Compound; Symmetry; Case; Functional; Remark; Result; experiment
HfZrGe2O8; I-4m2; +3% biaxial strain in the (100) plane; r²SCAN; -; total (electronic + ionic) dielectric constant 17.8; -
In2Al5As4P3; #160; -; r²SCAN; -; volume 23.3 Å3/atom; -
InGa3P2Sb2; P-4m2; -; r²SCAN; -; volume 25.8 Å3/atom; -
Cu2ZrAs2; #164; -; r²SCAN; -; minimum optical phonon frequency ω_min at the Γ point (imaginary modes negative) 81.31 cm^-1; -
Zr2InN; P63/mmc; -1.5% biaxial strain in the (0001) plane; r2SCAN+SOC; -; calculated band-gap energy 0.00 eV; -
C5Ge2Si3; #44; -; rSCAN; doubtful: it includes the strain energy of another functional's geometry; formation energy from the elements 0.71 eV atom⁻¹; -
PdNiGe; #129; (110) in-plane biaxial strain of -0.75%; r²SCAN; -; "lattice constant a 3.608 Å; unit-cell parameter c 6.167 Å; crystal density 9.834 g/cm3; average nearest-neighbor distance 2.381 Å; shortest Pd–neighbor distance in the first coordination shell 2.445 Å; longest Pd bond length in the first coordination shell 3.100 Å"; unstrained PdNiGe (PbFCl type, P4/nmm): a = 3.595, c = 6.272 Å (X-ray diffraction), density 9.74 g/cm³ (X-ray density, X-ray diffraction)
La3RuZn2; #123; -; HISS; -; minimum optical phonon frequency ω_min at the Γ point (imaginary modes negative) 53.83 cm^-1; -
TaNb2Au6In3; #65; -; r2SCAN+D3(BJ)+SOC; -; volume 18.1 Å3/atom; -
Pb2LaNbO6; #87; lattice parameters set to Ba2LaNbO6 values; MN12-SX; -; calculated band-gap energy 2.78 eV; -
BaSr2Mg; #225; -; r²SCAN; -; 300 K electron mean free path 9.299 nm; -
Au3AsSe4; #215; lattice parameters set to Ag3AsSe4 values; HSE; -; calculated band-gap energy 0.00 eV; -
HfAuAg2; I4/mmm; -; optB88-vdW; -; "mean density of states in a window of roughly ±0.2 eV centred on E_F 0.553 states/eV per atom; mean carrier speed at the Fermi energy 4.603 10⁵ m/s"; -
Ca2Pt5AuAl4; #65; +0.75% axial strain in the [001] direction; CHGNet 0.3.0 (machine-learned potential); without LO-TO splitting; highest phonon wavenumber at q = 0 (without LO–TO splitting) 314 cm^-1; -
Bi2OSe2; #36; -; LDA; -; hole conductivity effective mass (directional harmonic mean) 0.587 mₑ; -
MnCoZn4; #123; -2% axial strain in the [100] direction; vdW-DF2; -; "mean density of states in a window of roughly ±0.2 eV centred on E_F 0.580 states/eV per atom; near-E_F spin polarization -19.83 %; maximum local spin moment 2.456 Bohr magnetons"; -
HfSnGe2O8; Cmmm; -; GGA-PBEsol; -; formation energy from the elements -2.11 eV atom⁻¹; -
InAl2BN4; #111; at 10 GPa; r²SCAN; -; "minimum optical phonon frequency ω_min at the Γ point (imaginary modes negative) 217.0 cm^-1; average lattice thermal conductivity at 300 K 62.56 W/mK; κ_L perpendicular to c at 300 K 65.89 W/mK; c-axis phonon thermal conductivity κ_ph at T = 300 K 55.91 W/mK; orientation-averaged phonon thermal conductivity at 300 K for isotopically pure material 63.23 W/mK"; -
Mo2Ir; #139; -; MACE-MPA-0 (machine-learned potential); -; formation energy from the elements -0.10 eV atom⁻¹; -
ZrWMo; #107; -; MACE-MPA-0 (machine-learned potential); -; bulk modulus 208 GPa; -
niobium metal (Nb); -; -0.75% axial strain in the [001] direction; vdW-DF2; -; volume 19.2 Å3/atom; unstrained Nb (Im-3m): volume 17.98 Å³/atom (diffraction)
LaMoN3; Ama2; -; GGA-PBEsol; -; volume 15.9 Å3/atom; -
CuHg2AlS4; #82; -; PET-OMAD-S (machine-learned potential); -; bulk modulus 71 GPa; -
WZr4TiN6; #99; -; GGA-PBEsol; -; formation energy from the elements -1.57 eV atom⁻¹; -